{"compound": "trigonal BaBiPO6", "space_group": "#149", "method": "revTPSS", "remark": "doubtful: it includes the strain energy of another functional's geometry", "ΔHf [eV per atom]": -1.8}
{"compound": "orthorhombic Ni5Si", "space_group": "#65", "system": "no spin", "method": "PBEsol+SOC", "electronic DOS in a window of about ±0.4 eV centered on the Fermi energy [states/eV per atom]": 1.218}
{"compound": "rhombohedral Mn2Fe3Ni3", "space_group": "#166", "method": "DFT (PBEsol)", "remark": "doubtful", "electronic DOS in a window of about ±0.2 eV centered on the Fermi energy [states/eV per atom]": 1.220, "spin polarisation in the vicinity of the Fermi level [%]": -2.15, "maximum site-projected spin moment [μB]": 2.258}
{"compound": "tetragonal NaAlSe2", "space_group": "#122", "system": "-0.8% uniaxial strain along [110]", "method": "PET-OMat-S+D3(BJ) (machine-learned potential)", "remark": "doubtful: it relaxed to a cell whose proportions differ from the given one's by over 8%", "energy difference ΔE with respect to the unstrained lattice [meV atom⁻¹]": -0.257, "uniaxial normal stress (compression negative) [GPa]": 0.341}
{"compound": "monoclinic TaNb2Co2Al7", "space_group": "#8", "method": "DFT (LDA)", "electronic DOS in a window of about ±0.4 eV centered on the Fermi energy [states/eV per atom]": 0.671}
{"compound": "monoclinic nickel monogermanide (NiGe)", "space_group": "#12", "method": "MACE-MPA-0 (machine-learned potential)", "atomic volume [Å³/atom]": 14, "measured": "NiGe (Pnma): volume 13.40 Å³/atom (diffraction)"}
{"compound": "tetragonal ZrMg2Ga", "space_group": "#139", "method": "DFT (PBEsol)", "electronic DOS in a window of about ±0.2 eV centered on the Fermi energy [states/eV per atom]": 0.992, "average vF [10⁵ m/s]": 3.089}
{"compound": "orthorhombic silver tetrathiophosphate (Ag3PS4)", "space_group": "#31", "system": "-1.2% uniaxial strain along [010]", "method": "PBEsol+D3", "electron effective mass [m₀]": 0.22}
{"compound": "Sn2WSe4Te2", "space_group": "P3m1", "method": "LAK", "remark": "doubtful: it includes the strain energy of another functional's geometry", "ΔHf [eV per atom]": 0.0}
{"compound": "tetragonal Nb5MoCo4", "space_group": "#123", "system": "-1% biaxial strain in the (001) plane", "method": "DFT (PBEsol)", "atomic volume [Å³/atom]": 14}
{"compound": "Mn2Rh3Sb", "space_group": "P-3m1", "system": "+1.5% biaxial strain in the (0001) plane", "method": "AM05", "electronic DOS in a window of about ±0.2 eV centered on the Fermi energy [states/eV per atom]": 0.600, "spin polarisation in the vicinity of the Fermi level [%]": -5.17, "maximum site-projected spin moment [μB]": 3.722}
{"compound": "triclinic C48H20Cl4", "space_group": "#2", "system": "at 4 GPa", "method": "LC-ωPBE", "calculated band gap [eV]": 6.2}
{"compound": "triclinic C4H10Se", "space_group": "#1", "method": "DD-r2SCANH", "calculated Eg (direct) [eV]": 6.454}
{"compound": "hexagonal TiWIr6", "space_group": "#187", "method": "SevenNet-0 (machine-learned potential)", "remark": "without LO-TO splitting", "highest-frequency Γ mode without LO–TO splitting [cm⁻¹]": 191}
{"compound": "tetragonal Rb3CrO8", "space_group": "#121", "method": "DFT (r2SCAN)", "ΔHf [eV per atom]": -1.3}
{"compound": "MgIr2Ge2", "space_group": "Pmmn", "method": "PET-MAD-S 1.6 (machine-learned potential)", "Hill shear modulus [GPa]": 42.63, "polycrystalline Young's modulus (Hill) [GPa]": 115.6, "Poisson's ratio νH in the Hill approximation": 0.356, "vL (polycrystal) [km/s]": 4.116, "transverse elastic wave velocity in the polycrystal [km/s]": 1.947, "Debye temperature from elastic constants [K]": 256.9}
{"compound": "hexagonal Cs2AgAuTe2", "space_group": "#187", "method": "DFT (r2SCAN)", "calculated band gap [eV]": 0.0}
{"compound": "tetragonal Y2TeO6", "space_group": "#121", "method": "HSE12s", "calculated band gap [eV]": 4.4}
{"compound": "baddeleyite-type TiO2", "space_group": "P21/c", "system": "+2% uniaxial strain along [010]", "method": "GLLB-SC", "calculated Eg (direct) [eV]": 4.382, "measured": "unstrained TiO2 (anatase, I41/amd): smallest direct gap 3.5 eV"}
{"compound": "TaO", "space_group": "I-4m2", "system": "on the lattice of VO", "method": "r2SCAN+SOC", "electronic DOS in a window of about ±0.4 eV centered on the Fermi energy [states/eV per atom]": 0.792}
{"compound": "monoclinic Zr3Ru2Si4", "space_group": "#12", "method": "r2SCAN-L", "electronic DOS in a window of about ±0.2 eV centered on the Fermi energy [states/eV per atom]": 0.491}
{"compound": "tetragonal Mo3Ga2", "space_group": "#127", "system": "on the lattice of Mo3Al2", "method": "LAK", "reflectance R at λ = 589 nm [%]": 45.84, "optical constant n at 589 nm": 3.362, "optical constant k at λ = 589 nm": 2.409, "optical constant n at 193 nm": 1.423, "optical constant k at λ = 193 nm": 1.749}
{"compound": "monoclinic MoIrNi", "space_group": "#11", "system": "-0.5% biaxial strain in the (001) plane", "method": "SOGGA", "electronic DOS in a window of about ±0.2 eV centered on the Fermi energy [states/eV per atom]": 0.762}
{"compound": "Sc2SSe2", "space_group": "R3m", "method": "r2SCAN+D3(BJ)", "ΔHf [eV per atom]": -2.0}
{"compound": "tetragonal La2Ir3CuGa4", "space_group": "#115", "system": "+1% biaxial strain in the (110) plane", "method": "DFT (r2SCAN)", "atomic volume [Å³/atom]": 19}
{"compound": "triclinic FeRh2S4", "space_group": "#2", "method": "PET-OMat-S (machine-learned potential)", "atomic volume [Å³/atom]": 16}
{"compound": "trigonal yttrium sesquiselenide (Y2Se3)", "space_group": "#164", "system": "+1.5% shear strain between [1-100] and [0001]", "method": "GW (G0W0@PBEsol)", "lowest photon energy hν with α ≥ 10 μm⁻¹ [eV]": 2.881, "reflectance R at λ = 589 nm [%]": 26.78, "optical constant n at 589 nm": 3.145, "optical constant k at λ = 589 nm": 0.000, "optical constant n at 193 nm": 2.179, "optical constant k at λ = 193 nm": 2.187}
{"compound": "kyanite (Al2SiO5)", "space_group": "#2", "method": "DD-r2SCANH", "calculated band gap [eV]": 9.7, "measured": "band gap 9.4 eV (kyanite, 300 K, normal-incidence specular reflectance)"}
{"compound": "rhombohedral Fe3CoSi4", "space_group": "#146", "method": "DFT (r2SCAN)", "remark": "doubtful", "atomic volume [Å³/atom]": 11}
{"compound": "trigonal Co5NiCu4", "space_group": "#156", "method": "DFT (r2SCAN)", "electronic DOS in a window of about ±0.2 eV centered on the Fermi energy [states/eV per atom]": 0.712, "spin polarisation in the vicinity of the Fermi level [%]": -60.29, "maximum site-projected spin moment [μB]": 1.951}
{"compound": "Ti2VSn", "space_group": "P42/mmc", "method": "DFT (PBEsol)", "atomic volume [Å³/atom]": 17}
{"compound": "tetragonal Ca2TaO4", "space_group": "#139", "method": "MACE-MPA-0 (machine-learned potential)", "atomic volume [Å³/atom]": 14}